[HSE06 hybrid DFT] BaAu₂O₄ (Cmmm, no. 65): calculated least direct gap = 3.38 eV
[HSE06 hybrid DFT] AgScMo₂O₈ (P3̄m1, no. 164): calculated least direct gap = 4.46 eV
[HSE06 hybrid DFT] Hg₂S₂O₇ (C2/c, no. 15): calculated least direct gap = 4.27 eV
[HSE06 hybrid DFT] SrPbO₂ (C2/c, no. 15): calculated least direct gap = 2.24 eV
[r2SCAN meta-GGA] BiGaO₃ (Pmc2₁, no. 26): calculated least direct gap = 3.23 eV
[HSE06 hybrid DFT] La4Ti3O12 (R-3): calculated least direct gap = 4.57 eV; vs experiment: optical gap 3.9 eV (at an unstated temperature, from a diffuse-reflectance Tauc plot, on a powder)
[HSE06 hybrid DFT] Be₂ThSe₄ (Cccm, no. 66): calculated least direct gap = 1.92 eV
[HSE06+D3] BiInTeSe₂ (P6₃mc, no. 186), ISPIN = 1: calculated least direct gap = 1.09 eV, density = 7.43 g/cm³
[HSE06 hybrid DFT] KLiBr₂ (R3̄m, no. 166): calculated least direct gap = 5.67 eV
[HSE06 hybrid DFT] AgGeBr3 (R3c): calculated least direct gap = 2.92 eV
[HSE06 hybrid DFT] TlCuBe₂Te₄ (I4̄, no. 82): calculated least direct gap = 0.92 eV
[HSE06 hybrid DFT] BiTaO4 (C2/c): calculated least direct gap = 4.16 eV, calculated band gap with spin-orbit coupling = 3.81 eV, density = 9.03 g/cm³, energy above competing phases = 8 meV/atom; vs experiment: BiTaO4 (P-1): band gap 2.77 eV (powder, UV-visible diffuse reflectance); BiTaO4 (phase not stated): density 9.149 g/cm³ (from XRD lattice parameters); BiTaO4 (P-1): band gap 3.06 eV (powder, UV-vis diffuse reflectance)
[HSE06 hybrid DFT] TlIF (C2/m): calculated least direct gap = 2.63 eV
[HSE06 hybrid DFT] CaZn(SeCN)4 (P-1): calculated least direct gap = 4.41 eV
[HSE06 hybrid DFT] Li₆CaPb₂O₆ (R3̄, no. 148): calculated least direct gap = 3.42 eV
[HSE06 hybrid DFT] Sn3S2Br2 (C2/m): calculated least direct gap = 1.72 eV
[HSE06 hybrid DFT] Ag4CuI4Br (P21): calculated least direct gap = 2.39 eV
[r2SCAN meta-GGA] disodium oxide (P6₃mc, no. 186): calculated least direct gap = 2.45 eV
[HSE06 hybrid DFT] Ca₃SbN (P6₃/mmc, no. 194): calculated least direct gap = 1.73 eV, density = 3.63 g/cm³, energy above competing phases = 23 meV/atom
[HSE06 hybrid DFT] lithium arsenide (P6₃/mmc, no. 194): calculated least direct gap = 2.55 eV, density = 2.52 g/cm³, energy above competing phases = -123 meV/atom; vs experiment: density 2.45 g/cm³ (X-ray density)
[HSE06 hybrid DFT] KBa2SnS4Cl (I4/mcm): calculated least direct gap = 3.52 eV
[HSE06 hybrid DFT] MgGe₃Te₄ (R3m, no. 160): calculated least direct gap = 0.84 eV
[HSE06 hybrid DFT] BaSbO3Se (R-3): calculated least direct gap = 2.25 eV
[HSE06 hybrid DFT] K₂LuSbSe₄ (P2/m, no. 10): calculated least direct gap = 2.02 eV
[HSE06 hybrid DFT] KSn₄(PO₄)₃ (F4̄3c, no. 219): calculated least direct gap = 4.83 eV
[HSE06 hybrid DFT] TiBr₂F₂ (I4/mmm, no. 139): calculated least direct gap = 1.82 eV
[HSE06 hybrid DFT] NbHTe2 (R3m): calculated least direct gap = 2.06 eV, calculated band gap with spin-orbit coupling = 1.45 eV
[HSE06 hybrid DFT] cubic double perovskite barium magnesium tungstate: calculated least direct gap = 4.39 eV
[HSE06 hybrid DFT] Li₃MgZn₂Sb₃ (Imm2, no. 44): calculated least direct gap = 1.60 eV, density = 4.45 g/cm³
[HSE06 hybrid DFT] Ce₂AsON (I4̄m2, no. 119): calculated least direct gap = 0.75 eV
[r2SCAN meta-GGA] PaNiSn (Pnma, no. 62): calculated least direct gap = 0.23 eV
[HSE06 hybrid DFT] NaMg(HCO₂)₃ (P2₁3, no. 198): calculated least direct gap = 7.06 eV